LDA gives the (100) face of tetragonal YOF [P4/nmm] (3.8 Å thick film) an electron affinity (EA) of 1.83 eV.
Experiment gives SiO2 (P42/mnm) an optical gap of 8.75 eV (single crystal, 290 K, optical absorption threshold). WC predicts that moganite (SiO2) [C2/c] has a calculated minimum vertical band gap of 6.068 eV.
r²SCAN gives a Fe substitutional on Pt (Fe_Pt) (12-fold site) in Pt5HgP [P4/mmm] (1 out of 20) a cell parameter a of 3.945 Å, a cell length c of 7.126 Å, an avg. dopant–NN distance (12 neighbors) of 2.847 Å and a volumetric strain based on volume per atom of -0.419 %.
MACE-MPA-0 (machine-learned potential) gives a neutral Nb antisite on the Ta site (Nb_Ta) in TaNbC2 [P-6m2] (32-atom supercell, referenced to the pure elements) an E_f of 0.08 eV.